γ-silicon nitride
functional: LDA
V/N: 8.2 A^3/atom
lab value: Si3N4 (P63/m): volume 10.39 Å³/atom (200 K, diffraction)